## Ta₂Si in P-3m1
r2SCAN results
phonon resistivity ρph perpendicular to c at T = 300 K: 19.99 uOhm cm
c-axis ρe-ph at 300 K: 28.20 uOhm cm
electron-phonon coupling strength λ: 0.363
electron mean free path at 300 K: 8.881 nm
measured: Ta2Si (I4/mcm): resistivity 124 μΩ cm (293 K)

## C15 TaV2 in Fd-3m, +1% biaxial strain in the (001) plane
PBEsol results
phonon resistivity ρph perpendicular to c at T = 300 K: 90.05 uOhm cm
c-axis ρe-ph at 300 K: 82.71 uOhm cm
electron-phonon coupling strength λ: 0.888
electron mean free path at 300 K: 1.650 nm

## AlB2-type VB₂ in P6/mmm
r2SCAN results
phonon resistivity ρph perpendicular to c at T = 300 K: 9.286 uOhm cm
c-axis ρe-ph at 300 K: 6.509 uOhm cm
electron-phonon coupling strength λ: 0.319
electron mean free path at 300 K: 9.443 nm
measured: resistivity 13 μΩ cm (295 K, handbook value), resistivity 16 μΩ cm

## delta-TiH₂, (001)-plane biaxial strain: -4.5%
r2SCAN results
phonon resistivity ρph perpendicular to c at T = 300 K: 11.79 uOhm cm
c-axis ρe-ph at 300 K: 16.57 uOhm cm
electron-phonon coupling strength λ: 0.145
electron mean free path at 300 K: 14.77 nm
measured: unstrained TiH2 (Fm-3m): resistivity 71 μΩ cm (polycrystal, 298 K, AC impedance at 10 Hz)

## MoTaN in P3m1
r2SCAN results
remark: doubtful
phonon resistivity ρph perpendicular to c at T = 300 K: 72.21 uOhm cm
c-axis ρe-ph at 300 K: 47.88 uOhm cm
electron-phonon coupling strength λ: 2.474
electron mean free path at 300 K: 1.248 nm

## Nb₂CN in P-6m2
PBEsol results
phonon resistivity ρph perpendicular to c at T = 300 K: 31.43 uOhm cm
c-axis ρe-ph at 300 K: 35.24 uOhm cm
electron-phonon coupling strength λ: 0.654
electron mean free path at 300 K: 4.165 nm

## anti-CdI2-type Ti₂O
PBEsol results
phonon resistivity ρph perpendicular to c at T = 300 K: 33.68 uOhm cm
c-axis ρe-ph at 300 K: 14.34 uOhm cm
electron-phonon coupling strength λ: 0.273
electron mean free path at 300 K: 7.037 nm

## Au₂Zr in I4/mmm
PBEsol results
phonon resistivity ρph perpendicular to c at T = 300 K: 52.42 uOhm cm
c-axis ρe-ph at 300 K: 74.16 uOhm cm
electron-phonon coupling strength λ: 0.269
electron mean free path at 300 K: 6.587 nm

## HfTa₃C₄ in I4/mmm, keeping the Ta₃NbC₄ lattice
PBEsol results
phonon resistivity ρph perpendicular to c at T = 300 K: 13.85 uOhm cm
c-axis ρe-ph at 300 K: 18.09 uOhm cm
electron-phonon coupling strength λ: 0.605
electron mean free path at 300 K: 6.096 nm

## Ti2AlC MAX phase in P63/mmc
PBEsol results
phonon resistivity ρph perpendicular to c at T = 300 K: 8.457 uOhm cm
c-axis ρe-ph at 300 K: 33.58 uOhm cm
electron-phonon coupling strength λ: 0.153
electron mean free path at 300 K: 15.86 nm
measured: resistivity 23 μΩ cm (300 K), resistivity 22.6 μΩ cm (298 K, electrical conductivity)

## Zr₄CN₃ in P4/mmm, keeping the Ti₄CN₃ lattice
PBEsol results
phonon resistivity ρph perpendicular to c at T = 300 K: 6.521 uOhm cm
c-axis ρe-ph at 300 K: 6.530 uOhm cm
electron-phonon coupling strength λ: 0.465
electron mean free path at 300 K: 12.42 nm

## AuIn2 in Fm-3m, -3% biaxial strain in the (001) plane, other dimensions held
PBEsol results
phonon resistivity ρph perpendicular to c at T = 300 K: 6.014 uOhm cm
c-axis ρe-ph at 300 K: 5.702 uOhm cm
electron-phonon coupling strength λ: 0.324
electron mean free path at 300 K: 19.49 nm
measured: unstrained AuIn2 (Fm-3m): resistivity 6.3 μΩ cm (273 K)

## AlB2-type ZrB₂
r2SCAN results
phonon resistivity ρph perpendicular to c at T = 300 K: 4.863 uOhm cm
c-axis ρe-ph at 300 K: 5.940 uOhm cm
electron-phonon coupling strength λ: 0.127
electron mean free path at 300 K: 47.20 nm
measured: resistivity 9.2 μΩ cm (AlB2 type, 293 K), resistivity 10 μΩ cm (AlB2-type hexagonal, ceramic, 300 K, four-probe ac resistivity)

## Ag₂Na in Fd-3m, (001)-plane biaxial strain: +1%
PBEsol results
phonon resistivity ρph perpendicular to c at T = 300 K: 5.385 uOhm cm
c-axis ρe-ph at 300 K: 5.398 uOhm cm
electron-phonon coupling strength λ: 0.186
electron mean free path at 300 K: 26.35 nm

## AgTi₂ in I4/mmm
r2SCAN results
phonon resistivity ρph perpendicular to c at T = 300 K: 25.71 uOhm cm
c-axis ρe-ph at 300 K: 17.78 uOhm cm
electron-phonon coupling strength λ: 0.306
electron mean free path at 300 K: 7.444 nm

## φ-In₂Ag, (001)-plane biaxial strain: -0.5%
PBEsol results
phonon resistivity ρph perpendicular to c at T = 300 K: 9.380 uOhm cm
c-axis ρe-ph at 300 K: 10.67 uOhm cm
electron-phonon coupling strength λ: 0.599
electron mean free path at 300 K: 10.13 nm

## NbTaC in P3m1, keeping the TaNbN lattice
PBEsol results
phonon resistivity ρph perpendicular to c at T = 300 K: 24.72 uOhm cm
c-axis ρe-ph at 300 K: 21.97 uOhm cm
electron-phonon coupling strength λ: 0.277
electron mean free path at 300 K: 10.70 nm

## alpha-Sc
PBEsol results
phonon resistivity ρph perpendicular to c at T = 300 K: 62.67 uOhm cm
c-axis ρe-ph at 300 K: 24.75 uOhm cm
electron-phonon coupling strength λ: 0.504
electron mean free path at 300 K: 2.272 nm
measured: resistivity 70.9 μΩ cm (in the basal plane, 295 K, handbook value), resistivity 30 μΩ cm (hcp, along c, 298 K)

## cubic TaC, under uniaxial strain of +3.6% in the [001] direction, other dimensions fixed
PBEsol results
remark: doubtful
phonon resistivity ρph perpendicular to c at T = 300 K: 17.63 uOhm cm
c-axis ρe-ph at 300 K: 32.80 uOhm cm
electron-phonon coupling strength λ: 1.047
electron mean free path at 300 K: 3.577 nm
measured: unstrained TaC (Fm-3m): electron–phonon coupling constant 0.62; unstrained TaC (cubic (A1), Fm-3m): resistivity 25 μΩ cm; unstrained TaC (fcc, Fm-3m): resistivity 30 μΩ cm (293 K)

## Zn₅Sr in P6/mmm
PBEsol results
phonon resistivity ρph perpendicular to c at T = 300 K: 16.84 uOhm cm
c-axis ρe-ph at 300 K: 10.90 uOhm cm
electron-phonon coupling strength λ: 0.447
electron mean free path at 300 K: 9.285 nm

## body-centered cubic Rb, (111) plane strained biaxially by +2.4%, remaining dimensions unchanged
r2SCAN results
phonon resistivity ρph perpendicular to c at T = 300 K: 6.838 uOhm cm
c-axis ρe-ph at 300 K: 6.442 uOhm cm
electron-phonon coupling strength λ: 0.121
electron mean free path at 300 K: 41.04 nm
measured: unstrained Rb (Im-3m): resistivity 12.5 μΩ cm (DC); unstrained Rb (bcc, Im-3m): resistivity 12.5 μΩ cm (293 K)

## LaAl2Ge2 in P-3m1, +2% uniaxial strain along [0001], other dimensions held
PBEsol results
phonon resistivity ρph perpendicular to c at T = 300 K: 17.26 uOhm cm
c-axis ρe-ph at 300 K: 82.08 uOhm cm
electron-phonon coupling strength λ: 0.354
electron mean free path at 300 K: 7.812 nm

## NbHfN in P3m1, keeping the HfMoN lattice
PBEsol results
phonon resistivity ρph perpendicular to c at T = 300 K: 27.99 uOhm cm
c-axis ρe-ph at 300 K: 24.12 uOhm cm
electron-phonon coupling strength λ: 0.195
electron mean free path at 300 K: 12.11 nm

## Ti₂CN in P-6m2
PBEsol results
phonon resistivity ρph perpendicular to c at T = 300 K: 41.77 uOhm cm
c-axis ρe-ph at 300 K: 8.469 uOhm cm
electron-phonon coupling strength λ: 0.465
electron mean free path at 300 K: 7.916 nm

## AlNb in I4₁/amd
r2SCAN results
phonon resistivity ρph perpendicular to c at T = 300 K: 31.64 uOhm cm
c-axis ρe-ph at 300 K: 14.49 uOhm cm
electron-phonon coupling strength λ: 0.398
electron mean free path at 300 K: 6.028 nm

## AuAg in P3m1
r2SCAN results
phonon resistivity ρph perpendicular to c at T = 300 K: 2.547 uOhm cm
c-axis ρe-ph at 300 K: 4.381 uOhm cm
electron-phonon coupling strength λ: 0.203
electron mean free path at 300 K: 32.02 nm

## TiB₂ in P6/mmm, keeping the MgB₂ lattice
r2SCAN results
phonon resistivity ρph perpendicular to c at T = 300 K: 9.535 uOhm cm
c-axis ρe-ph at 300 K: 10.95 uOhm cm
electron-phonon coupling strength λ: 0.135
electron mean free path at 300 K: 25.70 nm
measured: unstrained TiB2 (P6/mmm): resistivity 6.6 μΩ cm (single crystal, 298 K, four-point ac impedance), resistivity 6.5 μΩ cm (single crystal, along c, 293 K)

## NiHf₂ in I4/mcm
PBEsol results
phonon resistivity ρph perpendicular to c at T = 300 K: 124.7 uOhm cm
c-axis ρe-ph at 300 K: 99.96 uOhm cm
electron-phonon coupling strength λ: 0.587
electron mean free path at 300 K: 2.159 nm

## CsCl-type ZnY, (001) plane strained biaxially by +2%, remaining dimensions unchanged
PBEsol results
phonon resistivity ρph perpendicular to c at T = 300 K: 58.85 uOhm cm
c-axis ρe-ph at 300 K: 70.21 uOhm cm
electron-phonon coupling strength λ: 0.714
electron mean free path at 300 K: 2.045 nm
measured: unstrained ZnY (β' (ordered beta-brass type), Pm-3m): resistivity 30 μΩ cm (single crystal, 298 K, approximate value)

## Cu3Au-type Rh₃Hf, (001)-plane biaxial strain: -2.4%
PBEsol results
phonon resistivity ρph perpendicular to c at T = 300 K: 10.27 uOhm cm
c-axis ρe-ph at 300 K: 11.28 uOhm cm
electron-phonon coupling strength λ: 0.367
electron mean free path at 300 K: 8.117 nm

## γ-AlTi
r2SCAN results
phonon resistivity ρph perpendicular to c at T = 300 K: 14.50 uOhm cm
c-axis ρe-ph at 300 K: 26.32 uOhm cm
electron-phonon coupling strength λ: 0.382
electron mean free path at 300 K: 6.128 nm
measured: AlTi (phase not stated): resistivity 48.5 μΩ cm (fused sample)

## hexagonal close-packed Re, pressure: 5 GPa
PBEsol results
phonon resistivity ρph perpendicular to c at T = 300 K: 13.23 uOhm cm
c-axis ρe-ph at 300 K: 9.309 uOhm cm
electron-phonon coupling strength λ: 0.645
electron mean free path at 300 K: 5.836 nm
measured: Re (P63/mmc) at ambient pressure: electron–phonon coupling constant 0.46 (by McMillan's formula, McMillan formula from Tc and Debye temperature); Re (hcp, P63/mmc) at ambient pressure: resistivity 21.02 μΩ cm (single crystal, in the basal plane, 300 K), resistivity 17.63 μΩ cm (single crystal, along c, 300 K)